Computed values

Formula  Symmetry  Case  experimental value  Functional  Remark  Result
HfZr2SiO8  Cm  -  -  WC  -  V/N 12.8 Å³/atom
AlSi2TaO8  I-4m2  -  -  revTPSS  -  theoretical smallest direct gap 4.309 eV
barium calcium zirconium oxide (BaCaZr2O6)  Fm-3m  -  -  MACE-MPA-0 (machine-learned potential)  -  formation energy -3.30 eV/atom
ordered Si0.5Ge0.5  P3m1  uniaxial strain ∥ [1-100]: -0.5%  -  GFN1-xTB (tight binding)  -  strain energy per atom 0.201 meV/atom; applied uniaxial stress (σ > 0 for tension) -0.555 GPa
tin disulfide  -  nanosheet, ε_xx = +4%, other strain components zero, x ∥ shortest lattice vector  -  DFT (PBEsol)  without LO-TO splitting  top zone-centre optical mode 344 cm-1
intermetallic ZrCuPb  P63/mmc  -  -  DFT (PBE)  -  calculated density 10.07 g/cc; mean nearest-neighbour (NN) spacing 2.815 Å; unit-cell edge length a 4.613 Å; unit cell dimension c 6.476 Å; ⟨d⟩ from the Zr site to its 12 NNs 3.117 Å
Zr2Sn3Se10  C2/m  +2% biaxial strain in the (100) plane  -  PBE+D3(BJ)  -  unit-cell edge length a 13.56 Å; b 3.866 Å; unit cell dimension c 14.81 Å; calculated density 5.715 g/cc; mean nearest-neighbour (NN) spacing 2.720 Å; min. Se–1NN distance 2.695 Å
intermetallic La2AgZn  P4/mmm  -  -  DFT (PBE)  -  formation energy -0.30 eV/atom
ordered NbAs0.5P0.5  Cm  uniaxial strain ∥ [100]: -4.5%  -  DFT (PBE)  -  density of states within about 0.4 eV of the Fermi energy 0.267 states/eV per atom
rutile HfO2  P42/mnm  +2.4% uniaxial strain along [100]  unstrained HfO2 (P21/c): volume = 11.53 Å³/atom (diffraction)  DFT (PBEsol)  -  V/N 12.4 Å³/atom
AlBNAs  P3m1  -  -  DFT-LDA  without LO-TO splitting  top zone-centre optical mode 1134 cm-1
ordered WS1.5Se0.5  P3m1  uniaxial strain ∥ [11-20]: +1%  -  HSE06@PBE  -  theoretical band gap 1.26 eV